Simulation summary

formula; symmetry; system; theory; remark; result; measured
tetragonal Ta₅Ni intermetallic; P4/mmm; -; r2SCAN; -; "ρ_calc 15.85 g/cm^3; ⟨dNN⟩ 2.778 Å; a 3.259 Å; lattice parameter c 9.503 Å; average Ni-site bond length (8 nearest neighbors) 2.725 Å"; -
rhombohedral V₂WMn₂ intermetallic; R-3m; -; r2SCAN; doubtful: a missing or small moment may come from starting with too little spin, or none; "ρ_calc 10.45 g/cm^3; ⟨dNN⟩ 2.521 Å; a 4.150 Å; lattice parameter c 12.64 Å; average Mn-site bond length (8 nearest neighbors) 2.539 Å"; -
fcc argon; -; -; HSE06+D3; -; ρ_calc 1.555 g/cm^3; density = 1.771 g/cm³ (fcc, 0 K)
tetragonal Al₂Ni intermetallic; I4/mcm; -; r2SCAN; -; "ρ_calc 4.601 g/cm^3; ⟨dNN⟩ 2.452 Å; a 5.792 Å; lattice parameter c 4.847 Å; average Ni-site bond length (10 nearest neighbors) 2.457 Å"; -
cubic yttrium pyrosilicate; Fd-3m; under uniaxial strain of -0.5% in the [110] direction; r2SCAN; -; "ρ_calc 5.179 g/cm^3; ⟨dNN⟩ 1.893 Å; minimum distance from Y to its nearest neighbors 2.080 Å; first-shell Y bond distance (max.) 2.081 Å; average Poisson strain 0.130 %"; unstrained Y2Si2O7 (phase not stated): density = 4.06 g/cm³
RbAlS2; P42/m; -; HSE06; -; "ρ_calc 1.872 g/cm^3; ⟨dNN⟩ 2.532 Å; a 7.405 Å; lattice parameter c 5.713 Å; shortest interatomic distance involving Al 2.252 Å"; -
monoclinic AgSi₂Sb₂As; Cc; -; r2SCAN; -; "ρ_calc 5.086 g/cm^3; ⟨dNN⟩ 2.499 Å; a 7.238 Å; cell parameter along the b axis 12.72 Å; lattice parameter c 7.170 Å; lattice angle β of the conventional cell 107.3 deg"; -
Li2MoO4; Fd-3m; -; HSE06; -; "ρ_calc 3.850 g/cm^3; ⟨dNN⟩ 1.872 Å; a 8.433 Å; average Li-site bond length (6 nearest neighbors) 2.145 Å"; "a = 8.434 Å (spinel, high-temperature phase, phenakite type under normal conditions); Li2MoO4 (R-3): density = 3.03 g/cm³ (single crystal)"
Y2Ni4In3; P-3m1; -; r2SCAN; -; "ρ_calc 7.857 g/cm^3; ⟨dNN⟩ 2.592 Å; a 4.554 Å; lattice parameter c 8.909 Å; mean radius of the first coordination shell around the nickel site 2.951 Å"; -
tetragonal B₅N₄P; I-4m2; -; r2SCAN; -; "ρ_calc 3.389 g/cm^3; ⟨dNN⟩ 1.630 Å; a 2.689 Å; lattice parameter c 19.11 Å; mean radius of the first coordination shell around the boron site 1.606 Å"; -
tetragonal NpCuAsO; P4/nmm; -; PBEsol; -; "ρ_calc 10.93 g/cm^3; ⟨dNN⟩ 2.355 Å; a 3.798 Å; lattice parameter c 8.246 Å; average As-site bond length (4 nearest neighbors) 2.432 Å"; -
cubic ZnN₂O₆; Pa-3; under uniaxial strain of -1.6% in the [110] direction; PBEsol; -; "ρ_calc 3.002 g/cm^3; ⟨dNN⟩ 1.352 Å; minimum distance from O to its nearest neighbors 1.257 Å; first-shell O bond distance (max.) 1.260 Å; average Poisson strain 0.575 %"; -
α-molybdenum diboride; -; -; PBEsol; -; "ρ_calc 7.532 g/cm^3; ⟨dNN⟩ 1.961 Å; a 3.020 Å; lattice parameter c 3.281 Å; average Mo-site bond length (12 nearest neighbors) 2.394 Å"; density = 7.8 g/cm³ (hexagonal), a = 3.05, c = 3.113 Å (AlB2 type, high-temperature form)
monoclinic Tl₄AsP₃S₈Se₈; C2; -; r2SCAN; -; "ρ_calc 4.636 g/cm^3; ⟨dNN⟩ 2.220 Å; a 18.50 Å; cell parameter along the b axis 9.447 Å; lattice parameter c 8.483 Å; lattice angle β of the conventional cell 115.1 deg"; -
monoclinic zirconium titanium vanadium sulfide ZrTiVS₆; Cm; -; r2SCAN+D3(BJ); -; "ρ_calc 3.547 g/cm^3; ⟨dNN⟩ 2.388 Å; a 12.90 Å; cell parameter along the b axis 3.504 Å; lattice parameter c 8.251 Å; lattice angle β of the conventional cell 106.3 deg"; -
tetragonal lithium manganese telluride Li₄MnTe₄; I-42m; -; r2SCAN; -; "ρ_calc 3.842 g/cm^3; ⟨dNN⟩ 2.680 Å; a 6.751 Å; lattice parameter c 11.25 Å; mean radius of the first coordination shell around the lithium site 2.861 Å"; -
orthorhombic Nb₆CrOsRu₄ intermetallic; Immm; -; PBEsol; -; "ρ_calc 10.88 g/cm^3; ⟨dNN⟩ 2.663 Å; a 4.385 Å; cell parameter along the b axis 6.305 Å; lattice parameter c 13.29 Å; average Nb-site bond length (14 nearest neighbors) 2.891 Å"; -
trigonal La₂CI₂; P-3m1; -; r2SCAN+D3(BJ); -; "ρ_calc 5.700 g/cm^3; ⟨dNN⟩ 2.969 Å; a 4.100 Å; lattice parameter c 10.88 Å; average La-site bond length (3 nearest neighbors) 2.769 Å"; -
rhombohedral Lu₆MoO₁₂; R-3; -; HSE06; -; "ρ_calc 9.049 g/cm^3; ⟨dNN⟩ 2.065 Å; a 9.631 Å; lattice parameter c 9.168 Å; average Lu-site bond length (7 nearest neighbors) 2.315 Å"; a = 9.594, c = 9.127 Å (powder X-ray diffraction)
NaLi5S6; R32; -; r2SCAN; -; "ρ_calc 1.934 g/cm^3; ⟨dNN⟩ 2.364 Å; a 7.028 Å; lattice parameter c 15.06 Å; mean radius of the first coordination shell around the sulfur site 2.148 Å"; -
trigonal TaMoSi₂C₄; P3m1; -; PBEsol; -; "ρ_calc 6.684 g/cm^3; ⟨dNN⟩ 1.942 Å; a 3.166 Å; lattice parameter c 21.82 Å; average Ta-site bond length (4 nearest neighbors) 2.048 Å"; -
trigonal Pd₃CuIn₂ intermetallic; P3m1; -; PBEsol; -; "ρ_calc 10.34 g/cm^3; ⟨dNN⟩ 2.666 Å; a 3.035 Å; lattice parameter c 12.33 Å; average Pd-site bond length (12 nearest neighbors) 2.876 Å"; -
Ga4NAs3; Pmm2; -; r2SCAN; -; "ρ_calc 5.523 g/cm^3; ⟨dNN⟩ 2.214 Å; a 3.813 Å; cell parameter along the b axis 7.689 Å; lattice parameter c 5.308 Å"; -
rhombohedral Cd₇S₂Se₂Te₃; R-3m; -; r2SCAN; -; "ρ_calc 6.757 g/cm^3; ⟨dNN⟩ 2.869 Å; a 4.093 Å; lattice parameter c 70.74 Å; average Cd-site bond length (6 nearest neighbors) 2.904 Å"; -
tetragonal potassium sodium manganese hydride KNaMnH₆; P4₂/mmc; -; PBEsol; -; "ρ_calc 1.798 g/cm^3; ⟨dNN⟩ 1.882 Å; a 5.448 Å; lattice parameter c 7.659 Å"; -
Hg2SeTe; C2; -; r2SCAN; -; "ρ_calc 7.762 g/cm^3; ⟨dNN⟩ 2.716 Å; a 9.043 Å; cell parameter along the b axis 25.43 Å; lattice parameter c 6.388 Å; lattice angle β of the conventional cell 134.9 deg"; -
cubic Laves phase yttrium dialuminide; -; -; PBEsol; -; "ρ_calc 3.987 g/cm^3; ⟨dNN⟩ 2.919 Å; a 7.808 Å; average Y-site bond length (16 nearest neighbors) 3.273 Å"; density = 3.933 g/cm³ (X-ray density), a = 7.86 Å (MgCu2 type (C15))
BaGe6; Cmcm; -; r2SCAN; -; "ρ_calc 5.661 g/cm^3; ⟨dNN⟩ 2.612 Å; a 4.090 Å; cell parameter along the b axis 12.80 Å; lattice parameter c 12.84 Å; average Ba-site bond length (14 nearest neighbors) 3.578 Å"; a = 4.769, b = 10.777, c = 12.385 Å (293 K, powder X-ray diffraction, on the paper's own axes)
monoclinic In₂Si₂S₅O; Cm; -; HSE06; -; "ρ_calc 3.771 g/cm^3; ⟨dNN⟩ 2.077 Å; a 5.997 Å; cell parameter along the b axis 10.70 Å; lattice parameter c 6.363 Å; lattice angle β of the conventional cell 94.78 deg"; -
tetragonal La₁₂Sn₃Al intermetallic; P4/mmm; -; r2SCAN; -; "ρ_calc 6.678 g/cm^3; ⟨dNN⟩ 3.547 Å; a 5.030 Å; lattice parameter c 20.15 Å; average Sn-site bond length (12 nearest neighbors) 3.565 Å"; -
triclinic iron rhodium telluride FeRh₂Te₄; P-1; -; PBEsol; -; "ρ_calc 8.903 g/cm^3; ⟨dNN⟩ 2.606 Å; a 3.940 Å; cell parameter along the b axis 6.554 Å; lattice parameter c 6.738 Å; mean radius of the first coordination shell around the tellurium site 2.644 Å"; -
Li2CdGeTe4; I-42m; -; r2SCAN; -; "ρ_calc 4.723 g/cm^3; ⟨dNN⟩ 2.667 Å; a 6.282 Å; lattice parameter c 12.64 Å; average Li-site bond length (4 nearest neighbors) 2.721 Å"; -